First-principles data

According to r2SCAN with HSE06 band edges, F_O in aragonite-type praseodymium borate (4c site (0.1, 0.25, 0.57), most favorable growth conditions for this defect) has a formation energy with the Fermi level at midgap of 0.52 eV.
According to r2SCAN+rVV10 with HSE06 band edges, Cl on O's site in BiO(NO3) (space group Pcca) (site 4c at 0 0.51 0.25, in equilibrium with the phases into which the crystal would decompose) (remark: further charges may be stable) has a charge-state +1 formation energy (E_F at the VB maximum) of 0.97 eV, a charge-state 0 formation energy (E_F at the VB maximum) of 3.17 eV and a charge-state -1 formation energy (E_F at the VB maximum) of 5.29 eV.
According to DFT (r2SCAN), the (130) surface of Sc3IrZn2 (space group Cmmm) (ending in half a plane of Sc over IrZn2) has a work function Φ of 3.01 eV.
At the r2SCAN with HSE06 band edges level, Li_i in zeta-niobium pentoxide (at the defect's most favorable μ limit) (remark: further charges may be stable) shows a charge-state +1 formation energy (E_F at the VB maximum) of -3.24 eV.
At the DFT (r2SCAN) level, neutral V_Pd in orthorhombic InPdSr (space group Pnma, No. 62) (μ_Pd at the Pd-rich limit) shows an E_f of 1.49 eV.
At the DD-RSH-CAM level, V_Th in orthorhombic ThBa3Se5S2 (space group Imm2, No. 44) shows a (4+/3+) thermodynamic transition level above the valence band edge of 0.41 eV, a (4+/3+) thermodynamic transition level below the conduction band edge of 2.55 eV, a (1+/0) thermodynamic transition level above the valence band edge of 0.94 eV, a (1+/0) thermodynamic transition level below the conduction band edge of 2.01 eV, a (0/2-) thermodynamic transition level above the valence band edge of 1.45 eV and a (0/2-) thermodynamic transition level below the conduction band edge of 1.50 eV.
According to r2SCAN+rVV10, the (111) surface plane of monoclinic CdAg2GeTeSe3 (space group Cm, No. 8) (top layer Se, then Ge, Se and Ag, from the bulk band edges) has a VBM depth below vacuum of 5.27 eV.
According to DFT (r2SCAN), a dilute Ag impurity in cubic Y2Ir2O7 (yttrium iridate) (space group Fd-3m, No. 227) (remark: it replaces Y; with a chemical potential of -8.17 eV for the replaced atom) has a solution energy referenced to the solute's elemental chemical potential of 0.38 eV.
At the r2SCAN with HSE06 band edges level, Al_Hf in triclinic ordered Hf0.75Zr0.25O2 (space group P-1, No. 2) (2i position, fractional coordinates 0.22, 0.21, 0.98) shows a PL band width W(300 K) for electron capture by the 0 state of 0.68 eV.
At the r2SCAN+rVV10 level, orthorhombic InPbBr2Cl (space group Cmcm, No. 63) shows a calculated band-gap energy of 2.38 eV.
According to r2SCAN+U, the (100) surface plane of goethite (iron oxyhydroxide) (top layer O, then H) has a calculated E_g,surf of 2.12 eV.
According to DFT (r2SCAN), the (110) surface plane of tetragonal Ti3As (space group P42/n, No. 86) (top layer Ti, then Ti, TiAs, As, Ti and 2 Ti) has a mean in-plane tensile surface stress of -0.2 N/m.
At the DFT (r2SCAN) level, neutral V_Cu in hexagonal Cu4Hf3Ge2 (space group P-62m, No. 189) (1a position, fractional coordinates 0, 0, 0, copper-rich environment) shows an E_f of 1.09 eV.
At the DFT (r2SCAN) level, the (001) surface plane of monoclinic Ta3LuO9 (space group P21/m, No. 11) (top layer 2 O, then Lu) shows a perpendicular relaxation of the outermost oxygen atoms away from the slab's central plane of 0.01 angstrom.
At the DFT (r2SCAN) level, the (110) surface plane of tetragonal Co4LaB4 (space group P42/n, No. 86) (top layer a half layer of La, then B) shows a mean in-plane tensile surface stress of 2.9 N/m.
According to hybrid DFT (HSE06), the (013) surface of Ba2ZnS3 (space group Pnma) (ending in Zn over Ba, from the bulk band edges) has a CBM depth below vacuum of 1.91 eV.
According to hybrid DFT (HSE06), O_Sb in cubic ordered GaSb0.75As0.25 (space group P-43m, No. 215) has a (1+/0) thermodynamic transition level above the valence band edge of 0.47 eV and a (1+/0) thermodynamic transition level below the conduction band edge of 0.00 eV.
According to r2SCAN+rVV10, orthorhombic Nb2SiS10 (space group P21212, No. 18) has an E_exfol of 15.1 meV/Å^2, an exfoliation energy of 53 meV/atom, an ionisation energy of the monolayer of 6.14 eV and a single-layer electron affinity of 5.57 eV.
According to PBE0, the (Si_In–Zn_In) defect complex in c-indium oxide has a (1+/0) thermodynamic transition level above the valence band edge of 1.33 eV.
At the r2SCAN+U level, PrVO3 (space group P21/c) shows a V/N of 12.0 Å³ per atom. Experiment gives PrVO3 (Pm-3m) a volume of 11.77 Å³/atom (diffraction).
According to hybrid DFT (HSE06), the (14-50) surface plane of rhombohedral BaIrF6 (barium hexafluoroiridate(IV)) (space group R-3, No. 148) (top layer F (out of BaIrF2), then a half layer of F, a half layer of F, BaIrF (out of BaIrF2) and 2 F, from the bulk band edges) has a CBM depth below vacuum of 6.25 eV.
At the DFT (r2SCAN) level, the (001) surface plane of orthorhombic Ta5B6 (space group Cmmm, No. 65) (top layer Ta3B2, then Ta2B4) shows a work function Φ of 4.41 eV.
At the r2SCAN+rVV10 with HSE06 band edges level, Hg vacancy in CsLiHgS2 (space group Cmme) (in the growth that favours it most) shows a formation energy with the Fermi level at midgap of 0.41 eV.
According to r2SCAN with HSE06 band edges, Y_Al in monoclinic Y4Al2O9 (YAM) (space group P21/c, No. 14) (crystallographic site 4e, x/a = 0.35, y/b = 0.68, z/c = 0.89) has a number of unpaired electrons (q = +2) of 0.00, a number of unpaired electrons (q = +1) of 1, a number of unpaired electrons (q = 0) of 0.00, a number of unpaired electrons (q = -1) of 1 and a number of unpaired electrons (q = -2) of 0.00.
At the DFT (r2SCAN) level, a self-localized hole in orthorhombic HfCa2O4 (space group Pbam, No. 55) shows an E_ST of 0.45 eV, an energy level above the valence band maximum of 1.47 eV, a lattice distortion energy of 1.02 eV and a barrier height for site-to-site hopping of 0.15 eV.
At the r2SCAN+rVV10 with HSE06 band edges level, Se_As in monoclinic Al2Sr3As4 (space group C2/c, No. 15) (Wyckoff position 8f (0.16, 0.08, 0.57), at the chemical potential limit most favorable to the defect) shows a formation energy with the Fermi level at midgap of 0.91 eV.
According to r2SCAN+rVV10, monoclinic Cs2Ge2Se5 (space group C2/c, No. 15) has a closest Ge–Se contact distance of 2.26 angstrom and a closest Cs–Se contact distance of 3.50 angstrom.
According to DFT (r2SCAN), lithium niobate-type magnesium titanate has a calculated minimum vertical gap between the valence and conduction bands of 4.06 eV. In the lab, MgTiO3 (R-3) shows a band gap of 3.7 eV (298 K).
According to DFT (r2SCAN), rhombohedral Ir3Se8 (space group R-3, No. 148) has a V/N of 19.8 Å³ per atom.
According to r2SCAN+rVV10, a self-localized hole in hexagonal ZrS2 (zirconium disulfide) (space group P63mc, No. 186) (remark: no self-trapped carrier was found) has an E_ST of 0.00 eV.
At the r2SCAN with HSE06 band edges level, N_O in α-magnesium pyrovanadate (at (0.17, 0.13, 0.96), Wyckoff 4e, for the growth condition that minimizes the defect's E_f) (remark: further charges may be stable) shows a charge-state +3 formation energy (E_F at the VB maximum) of 0.21 eV, a charge-state +2 formation energy (E_F at the VB maximum) of 0.50 eV, a charge-state +1 formation energy (E_F at the VB maximum) of 2.14 eV, a charge-state 0 formation energy (E_F at the VB maximum) of 3.75 eV and a charge-state -1 formation energy (E_F at the VB maximum) of 6.29 eV.
At the r2SCAN with HSE06 band edges level, F on O's site in Y4Ga2O9 (space group P21/c) (site 4e at 0.19 0.01 0.61, in the growth that favours it most) (remark: further charges may be stable) shows a charge-state +1 formation energy (E_F at the VB maximum) of -3.13 eV.